Crystal; Space group; Case; Method; Remark; Result; observed
YZrWOs₃ intermetallic; No. 186; -; r2SCAN meta-GGA; -; "theoretical density 14.56 g/cm^3; formation energy with respect to competing phases 52 meV/atom; cohesive energy per atom 7.34 eV atom⁻¹; density of states at the Fermi level 0.72 per eV per atom"; -
Rb₃NbTeS₃; No. 26; -; r2SCAN+rVV10; -; "theoretical density 3.47 g/cm^3; formation energy with respect to competing phases 24 meV/atom; cohesive energy per atom 3.96 eV atom⁻¹"; -
Sm₁₈Si₄As₁₇; No. 156; -; r2SCAN meta-GGA; 4f moments left out; total magnetic moment per atom 0.00 Bohr magnetons per atom; -
Cu3TiNb3O11; R-3c; -; r2SCAN+U; -; formation energy from the elements -2.41 eV atom⁻¹; -
iridium silicide Ir₃Si; No. 63; (131) facet; r2SCAN meta-GGA; on (131), O nearest to Si, H to Ir; "Ea(H₂O* dissociation, r2SCAN) 0.31 eV; r2SCAN TS energy for H₂O dissociation relative to the gas-phase molecule and clean surface -0.31 eV"; -
orthorhombic silver(I) sulfate(010) surface; -; -; r2SCAN meta-GGA; -; surface formation energy 0.39 J/m²; -
MgAl2SnN4; I-4; -; r2SCAN meta-GGA; -; "shear modulus μ 95 GPa; Young modulus 241 GPa"; -
Mg₄Zr₄Ta₂Mo₆In₂C₉; No. 12; -; r2SCAN meta-GGA; -; V/N 14.4 Å³ per atom; -
CsLaMgTe2S; Cmc21; -; HSE06 hybrid DFT; -; total magnetic moment per atom 0.00 Bohr magnetons per atom; -
cesium strontium iodide; No. 63; -; an estimate of Ce³⁺'s light (r2SCAN+U ΔSCF and a learned potential's force constants, scaled to measurement); -; estimated Ce³⁺ 5d→4f emission energy 3.08 eV; -
yttrium scandium hafnium nitride Y₂Sc₂HfN₅; No. 166; -; DFT (PBEsol); -; K0 206 GPa; -
cadmium zinc oxide Cd₄ZnO₅; No. 87; -; r2SCAN+rVV10; -; K0 159 GPa; -
Gd₈Si₄O₁₉; No. 4; -; r2SCAN meta-GGA; the magnetic order is undecided; "maximum local magnetic moment 6.87 μB; saturation magnetic polarisation Js 0.00 T; energy change from FM to the most stable non-FM ordering -2 meV per magnetic atom"; -
Zr₃₀Ag₅In₁₂Ga intermetallic; No. 97; (001) facet; DFT (PBEsol); -; surface formation energy 1.55 J/m²; -
CaZrO3; R-3; -; r2SCAN meta-GGA; -; formation energy from the elements -3.58 eV atom⁻¹; CaZrO3 (Pnma): formation enthalpy -1767 kJ/mol (298 K, Kubaschewski's thermochemical tables)
sodium bismuth sulfide NaBi₄S₇; No. 164; (0001) facet; r2SCAN+rVV10; -; surface formation energy 0.15 J/m²; -
Al6GeTcSi16O42(O2)3; P1; -; r2SCAN+rVV10; -; K0 57 GPa; -
Be₂AlSbTe₂; No. 47; -; r2SCAN+rVV10; -; total magnetic moment per atom 0.00 Bohr magnetons per atom; -
LaNiSn₂ intermetallic; No. 63; (131) facet; RPBE; -; E_ads(C) from RPBE 3.44 eV; -
cesium copper vanadium telluride Cs₂CuVTe₄; No. 70; neutral vacancy on the Cu sublattice; r2SCAN+rVV10; -; ΔM_tot per vacancy 0.00 μB; -
HfTi₃Ge₇TcF₃₂; No. 8; -; r2SCAN+rVV10; -; formation energy from the elements -2.85 eV atom⁻¹; -
Mn₈CoNi₃Al₄ intermetallic; No. 215; -; r2SCAN meta-GGA; -; formation energy from the elements -0.31 eV atom⁻¹; -
potassium zirconium sulfide KZr₁₄S₁₂; No. 65; -; r2SCAN meta-GGA; -; V/N 20.4 Å³ per atom; -
Cs₁₁La₁₃N₂Se₃S₂₀; No. 6; -; r2SCAN meta-GGA; -; "shear modulus μ 22 GPa; Young modulus 56 GPa"; -